Calculated properties

| compound | symmetry | method | V/N [Å^3/atom] | experiment |
|---|---|---|---|---|
| Ti2Ge3 | Cmce | DFT (r2SCAN) | 16.8 | - |
| monoclinic ZrAgKSe₃ | P2₁/m, no. 11 | r2SCAN+rVV10 | 25.4 | - |
| monoclinic Ti₂PaNa₃S₆ | C2/m, no. 12 | DFT (r2SCAN) | 20.1 | - |
| C4H6ON2S2 | P-1 | r2SCAN+rVV10 | 11.2 | volume = 11.99 Å³/atom (296 K, diffraction) |
| RbSeF5 | Pnma | DFT (r2SCAN) | 16.9 | - |
| tetragonal AlPt₇Sr₂As₃ | I4̄m2, no. 119 | DFT (r2SCAN) | 18.6 | - |
| monoclinic Bi₂IrMg₈ | C2/m, no. 12 | DFT (r2SCAN) | 22.8 | - |
| orthorhombic Sn₃Ga₂La₃ | Cmcm, no. 63 | DFT (r2SCAN) | 27.5 | - |